First-principles data

1. intermetallic Mn2VAl [Fm-3m]: DFT-r2SCAN average energy of a set of vacancies 1.96 eV
2. Sm2Ge2O7 [Fd-3m]: r²SCAN+rVV10 elastic shear modulus 116 GPa, Young's modulus 296 GPa
3. Ca6Mg2Sb2Te5 [R-3m], neutral Te vacancy (V_Te): r²SCAN+rVV10 vacancy-induced change in total magnetic moment 0.00 μB
4. cadmium zinc oxide Cd2Zn3O5 [Pna2_1]: DFT-r2SCAN total magnetic moment per atom 0.00 μ_B/atom
5. zinc tin telluride Zn35SnTe36 [P3m1], (11-20) surface plane: r²SCAN+rVV10 surface energy γ 0.38 J m-2
6. NbPS [Immm], compare: mixture: DFT (LDA) DFT-LDA atomic volume 15.52 Å³/atom, LDA formation energy -0.986 eV per atom; vs lab value: volume 16.08 Å³/atom (diffraction)
7. BiIn2O3F3(010) surface [Pca2_1]: DFT-r2SCAN surface energy γ 0.23 J m-2
8. KInO2 [Pna21]: DFT-HSE06 average volume per atom 18.9 Å³/atom